Calculated properties

C10H6Cl2N2S2 (space group P-1), at 2 gigapascals by LDA => CBM effective mass 0.85 m_0
TlHBr2 (space group I4/mcm), applied [110]–[001] shear of +3% by HSEsol => CBM effective mass 0.31 m_0
ordered RbTe0.75Se0.25 (space group Pm), (001)-plane biaxial strain: -3% by GLLB-SC => CBM effective mass 1.03 m_0
C13H10N4Te5 (space group C2) by rVV10 (remark: doubtful) => CBM effective mass 3.43 m_0
C10H6O6 (space group C2/c), at 1.5 gigapascals by r2SCAN+rVV10 => CBM effective mass 2.60 m_0
potassium tetratitanate (space group C2/m), at 12 gigapascals by PBEsol (remark: doubtful) => CBM effective mass 2.36 m_0
Al5Sb3Te3 (space group Pmm2) by TASK (remark: doubtful) => CBM effective mass 0.39 m_0
triclinic disilver dimolybdate by r2SCAN+rVV10 (remark: doubtful) => CBM effective mass 2.38 m_0
LiLa2FeO6 (space group R-3), -3% biaxial strain in the (11-20) plane, other dimensions held by r2SCAN (remark: not the ground state; doubtful) => CBM effective mass 1.34 m_0
germanium(IV) selenide (space group P4_12_12), applied [100]–[001] shear of +1.5% by r2SCAN => CBM effective mass 0.57 m_0
C10H9BrClNO2 (space group P2_1) by r2SCAN+D3(BJ) => CBM effective mass 3.70 m_0
cadmium(II) sulfide (space group R-3m) by rev-vdW-DF2 => CBM effective mass 0.10 m_0; vs experiment: CdS (wurtzite, P63mc): electron mass 0.21 m_e (300 K)
orthorhombic GeS (space group Pnma), +5.4% shear strain between [010] and [001] by HLE16 => CBM effective mass 0.40 m_0
Ag2RbPS4 (space group I-42m) by PBEsol => CBM effective mass 0.23 m_0
C25H23NS (space group C2) by PBEsol+D3 (remark: doubtful) => CBM effective mass 2.96 m_0
ordered GaTe0.25S0.75 (space group Pm), applied [100]–[010] shear of +3.38% by rev-vdW-DF2 => CBM effective mass 0.18 m_0
Ga2Se2Te (space group I4_1md) by MS2 => CBM effective mass 0.40 m_0
ordered W0.5Mo0.5S1.5Se0.5, 2D slab, uniaxial strain of +1% in the sheet plane, transverse to the shortest primitive vector by WC => CBM effective mass 0.38 m_0
Ge9C (space group I-4) by AM05 (remark: doubtful: the gap is so narrow that the bands may be inverted) => CBM effective mass 0.02 m_0
As2OS2 (space group C2/m) by LDA => CBM effective mass 0.45 m_0
silver bismuth ditelluride (space group I-42d) by PBEsol+D3 (remark: doubtful) => CBM effective mass 0.56 m_0
bismuth oxyselenide (space group I4/mmm), -0.8% [100] uniaxial strain by HSE06 => CBM effective mass 0.19 m_0; vs experiment: unstrained Bi2O2Se (I4/mmm): electron mass 0.37 m_e (along c)
scheelite-type barium molybdate(VI) (space group I4_1/a), +3% [100] uniaxial strain by PBEsol (remark: doubtful) => CBM effective mass 2.32 m_0
InNa3Cl6 (space group R3) by PBEsol+SOC => CBM effective mass 0.62 m_0